Calculated properties

Task: estimate the r²SCAN+rVV10 result for monoclinic TlNbOBr<sub>4</sub> in C2.
Answer: calculated bandgap 1.30 eV

Q: What does r2SCAN give for ScSiS3 in P-31m?
A: The net magnetic moment μ is 0.00 μB per atom.

Task: estimate the r2SCAN result for Ce3Cu4Ge4 in Immm.
Answer: theoretical density 7.72 g/cm³, decomposition energy (negative if stable) 24 meV per atom, cohesive energy per atom 4.52 eV/atom and density of states at the Fermi level 0.65 per eV per atom

Task: estimate the r2SCAN result for Sr2CdTeO6 in P21/c.
Answer: net magnetic moment μ 0.00 μB per atom

Task: estimate the the study of a defect (r²SCAN, against HSE06's band edges) result for calcium replacing lanthanum in monoclinic LaV<sub>3</sub>O<sub>9</sub> in P2<sub>1</sub>/m.
Answer: formation energy of the defect with the Fermi level at mid-gap, under growth conditions that favour it 1.02 eV

Q: What does r2SCAN give for interstitial S in Ni31Si12 in P321?
A: The lattice volume expansion due to a single sulfur interstitial is 20.2 Å^3 and the ΔM<sub>tot</sub> of the cell on adding one S atom is 0.00 μB.

Task: estimate the r²SCAN+U result for orthorhombic LaFeO3 in Pnma.
Answer: ΔH<sub>f</sub> -2.85 eV/atom
Experimentally, it has a formation enthalpy of -1374 kJ/mol (298 K).

Task: estimate the r2SCAN result for the (10-14) surface of HfNbC2 in R-3m.
Answer: E<sub>ad</sub> (intact H<sub>2</sub>O, r2SCAN) -0.76 eV

Q: What does HSE06+D3 give for orthorhombic B<sub>31</sub>AsN<sub>32</sub> in Imm2?
A: The net magnetic moment μ is 0.00 μB per atom.

Task: estimate the r2SCAN result for monoclinic SrFeIrO<sub>6</sub> in C2.
Answer: cell volume per atom 13.6 Å^3/atom

Q: What does r²SCAN+rVV10 give for triclinic Y<sub>7</sub>Cu<sub>3</sub>Te<sub>12</sub> in P1?
A: The cell volume per atom is 30.8 Å^3/atom.

Q: What does r²SCAN+rVV10 give for the (110) facet of half-Heusler YPtBi?
A: The E<sub>surf</sub> is 1.31 J/m².

Q: What does r²SCAN+U give for a neutral missing nickel atom in rhombohedral NiSnO<sub>3</sub> in R-3?
A: The vacancy-induced change in total magnetic moment is 4 μB.

Task: estimate the r²SCAN+D4 result for trigonal PtTe<sub>2</sub> in P-3m1.
Answer: bulk elastic modulus 54 GPa

Q: What does r2SCAN give for ZnGaAsS in R3m?
A: The ΔH<sub>f</sub> is -0.68 eV/atom.

Q: What does HSE06 give for AgCuSO4 in Fdd2 (no spin)?
A: The calculated smallest direct gap is 3.10 eV and the theoretical density is 4.43 g/cm³.

Q: What does HSE06 give for orthorhombic NbAsO<sub>4</sub> in Pnna?
A: The calculated smallest direct gap is 4.10 eV, the calculated E<sub>g</sub>^SOC is 3.71 eV, the theoretical density is 4.78 g/cm³ and the decomposition energy (negative if stable) is 67 meV per atom.

Task: estimate the HSE06 result for monoclinic Ag<sub>3</sub>BiSe<sub>4</sub> in Cm.
Answer: calculated bandgap 0.22 eV

Task: estimate the r2SCAN result for orthorhombic Y<sub>11</sub>Ir<sub>4</sub>Tl<sub>9</sub> in Cmmm.
Answer: modulus of rigidity 32 GPa and Young modulus 83 GPa

Task: estimate the r²SCAN+rVV10 result for trigonal BiSb<sub>2</sub> in P-3m1.
Answer: bulk elastic modulus 38 GPa

Q: What does HSE06 give for monoclinic Y<sub>2</sub>Bi<sub>2</sub>O in C2/m?
A: The calculated bandgap is 0.00 eV.

Task: estimate the r2SCAN result for orthorhombic Mg<sub>3</sub>ZnSe<sub>4</sub> in Pmn2<sub>1</sub>.
Answer: cell volume per atom 25.3 Å^3/atom

Task: estimate the r²SCAN+rVV10 result for Zr3Zn3O in Fd-3m.
Answer: ΔH<sub>f</sub> -1.10 eV/atom

Q: What does the study of a defect (r²SCAN, against HSE06's band edges) give for interstitial Cu in GeSi3 in P-4m2?
A: The formation energy of the defect with the Fermi level at mid-gap, under growth conditions that favour it is 1.60 eV and the formation energy of the interstitial with the Fermi level at midgap, referenced to the pure element is 1.50 eV.